Simulation summary

| crystal | space group | case | functional | remark | highest zone-center phonon frequency [cm-1] | measured |
|---|---|---|---|---|---|---|
| VCoSi | F-43m | +1.6% biaxial strain in the (001) plane | DFT (PBEsol) | without LO-TO splitting | 374 | - |
| B3 aluminum arsenide | - | - | DFT (PBEsol) | without LO-TO splitting | 353 | highest zone-centre phonon = 363 cm⁻¹ (zinc blende, Raman) |
| ordered Hg₀.₂₅Cd₀.₇₅Se₀.₇₅Te₀.₂₅ | P3m1 | at the lattice parameters of HgZn₃Se₃Te | DFT (r2SCAN) | without LO-TO splitting | 238 | - |
| CaLu₂O₄ | Cmcm | - | DFT (r2SCAN) | without LO-TO splitting | 625 | - |
| YCo₂Ge₂ | I4/mmm | -1.5% (001) biaxial strain | DFT (PBEsol) | without LO-TO splitting | 323 | - |
| gadolinium hexaboride | Pm3̄m | - | DFT (r2SCAN) | without LO-TO splitting | 1341 | highest zone-centre phonon = 1279 cm⁻¹ (A1g mode, Raman) |
| TaNbVW | F4̄3m | - | hybrid DFT (HSE06) | without LO-TO splitting | 247 | - |
| ordered SrPb₂Te₂.₅S₀.₅ | C2/m | - | hybrid DFT (HSE06) | without LO-TO splitting | 195 | - |
| HfZr₂PbO₈ | I4̄2m | at 10 GPa | DFT (r2SCAN) | without LO-TO splitting | 709 | - |
| MgIn₂SnAs₄ | I4̄2m | at 2 GPa | DFT (r2SCAN) | without LO-TO splitting | 306 | - |
| NaIrS₂ | P3̄m1 | - | PET-MAD-S 1.6 (machine-learned potential) | without LO-TO splitting | 335 | - |
| Cs2K2OAt2 | I4/mmm | on the lattice of Cs2Rb2OAt2 | r2SCAN+D3(BJ) | without LO-TO splitting | 276 | - |
| Rb2TlI3 | Immm | +0.75% biaxial strain in the (001) plane | DFT (LDA) | without LO-TO splitting | 96 | - |
| ScZrTaO₆ | P4₂nm | -1.2% (001) biaxial strain | hybrid DFT (HSE06) | without LO-TO splitting | 860 | - |
| nickel(II) orthosilicate spinel | - | +1.6% biaxial strain in (110), no Poisson relaxation | DFT (r2SCAN) | without LO-TO splitting | 803 | unstrained Ni2SiO4 (Fd-3m): highest zone-centre phonon = 848 cm⁻¹ (Raman) |
| Pd₃Zn | Pm3̄m | - | WC | without LO-TO splitting | 228 | - |
| Cr₄NiGaS₈ | F4̄3m | - | PET-OMat-S (machine-learned potential) | without LO-TO splitting | 364 | - |
| Cu₂CdI₄ | I4̄2m | - | GFN1-xTB (tight binding) | without LO-TO splitting | 188 | - |
| Pt2Cu2AsPS4 | Cm | at 8 GPa | MACE-MPA-0 (machine-learned potential) | without LO-TO splitting | 432 | - |
| LaTaO4 | Cmc21 | +1.5% biaxial strain in the (100) plane | DFT (PBEsol) | without LO-TO splitting | 808 | unstrained LaTaO4 (P21/c): highest zone-centre phonon = 832 cm⁻¹ (polycrystal, 97.5% dense, infrared reflectivity fit) |
| ordered K₀.₅Na₀.₅AgC₂N₂ | P2/m | at 4 GPa | PET-OMat-S (machine-learned potential) | without LO-TO splitting | 2190 | - |
| Fr₂AgYBr₂Cl₄ | I4/mmm | - | DFT (PBEsol) | without LO-TO splitting | 266 | - |
| GeSi6C | R3m | +1.6% uniaxial strain along [1-100] | DFT (PBEsol) | without LO-TO splitting | 733 | - |
| SrCuIn | C2/m | - | DFT (PBEsol) | without LO-TO splitting | 158 | - |
| Sc₂InN₃ | Immm | at 15 GPa | DFT (r2SCAN) | without LO-TO splitting | 608 | - |
| Ca₂AuBi | Fm3̄m | - | DFT (r2SCAN) | without LO-TO splitting | 172 | - |
| Cd2Mg2SeTe3 | R3m | - | DFT (PBEsol) | without LO-TO splitting | 276 | - |
| Y₃In₃ZrTe₈ | R3̄m | - | PET-OMAD-S (machine-learned potential) | without LO-TO splitting | 195 | - |
| Rh7Sn | Fm-3m | - | hybrid DFT (HSE06) | without LO-TO splitting | 259 | - |
| LaScTa₂O₈ | C2 | - | DFT (PBEsol) | without LO-TO splitting | 789 | - |
| As₂OSeS | P1 | -2.4% biaxial strain in (010), no Poisson relaxation | r2SCAN+D3(BJ) | without LO-TO splitting | 737 | - |
| ordered In₀.₇₅Al₀.₂₅Bi | P4̄m2 | - | PET-OMat-S (machine-learned potential) | without LO-TO splitting | 256 | - |